We ran DFT (LDA) on a free-standing 2D crystal of Hg₆Si₂O₇ (uniaxial strain ε_xx = -1.2%, x ∥ shortest lattice vector) and found that its computed band gap is 2.12 eV.

We ran PBE+D3(BJ) on AgLiSb₂Cl₁₂ (space group R3̄m) (at a pressure of 5 GPa) and found that its computed band gap is 0.00 eV.

We ran r²SCAN+rVV10 on HfO2 (space group P-3m1) and found that its computed band gap is 4.97 eV. Experiment gives HfO2 (P21/c) a band gap of 5.9 eV.

When Pb4SSeTe2 (space group Pmm2) (-1.6% biaxial strain in the (001) plane) is calculated with hybrid DFT (HSE06), the computed band gap is 0.79 eV.

We ran HSE06@PBE on CdZnSeTe (space group I-4m2) and found that its computed band gap is 0.98 eV.

When TlGaSe2 (space group I222) is calculated with HSE06@PBE (remark: doubtful: the step to a band edge, which was taken from another method's bands, may not hold here), the computed band gap is 0.86 eV. Experimentally, TlGaSe2 (C2/c) has a band gap of 1.93 eV.

When β-InSe (space group P63/mmc) (+1.6% biaxial strain in the (0001) plane, other dimensions held) is calculated with HSE06@PBE, the computed band gap is 0.72 eV. Experiment gives unstrained InSe (P63/mmc) a band gap of 1.28 eV.

We ran PBE+D3(BJ) on Na2SrSnO4 (space group P-6m2) (+1.6% uniaxial strain along [0001]) and found that its computed band gap is 0.42 eV.